Task: estimate the r2SCAN result for Ti5Ir (Cmmm, #65).
Answer: DOS near E_F (about ±0.2 eV) 1.469 states/eV per atom and ΔE relative to C2/m 12.73 meV per atom

Experiment gives unstrained Mg4Ta2O9 (P-3c1) a volume of 10.82 Å³/atom (diffraction).
Q: What does HSE06 give for corundum-type Mg4Ta2O9 (under biaxial strain of -0.75% in the (0001) plane)?
A: The V/N is 10.6 Å^3/atom.

Task: estimate the SevenNet-0 (machine-learned potential) result for Sn4C3O (Cmmm) (remark: doubtful: it relaxed to a cell whose proportions differ from the given one's by over 8%).
Answer: V/N 14.9 Å^3/atom

Task: estimate the r2SCAN result for ZrTi2W (P4/mmm, #123).
Answer: ΔE_f 0.07 eV per atom

Task: estimate the PBEsol result for MgPtNiIn (F-43m, #216) (uniaxial [111] strain of +2%).
Answer: DOS near E_F (about ±0.2 eV) 0.514 states/eV per atom, avg. Fermi velocity v_F 6.625 10⁵ m/s, energy relative to the unstrained structure 3.204 meV per atom and applied uniaxial stress (σ > 0 for tension) 3.419 GPa

Task: estimate the PBEsol+DMFT result for TiBi2FeO6 (R3, #146).
Answer: calculated bandgap energy 1.23 eV

Task: estimate the r2SCAN+D3(BJ) result for C4H4Cl2 (P-1) (at 1.5 GPa).
Answer: calculated bandgap energy 2.52 eV

Task: estimate the PBEsol+DMFT result for Rb2MnCl4 (I4/mmm, #139).
Answer: largest screened d-shell local moment in the paramagnetic phase 4.843 μ_B and largest instantaneous d-shell magnetic moment 4.859 μ_B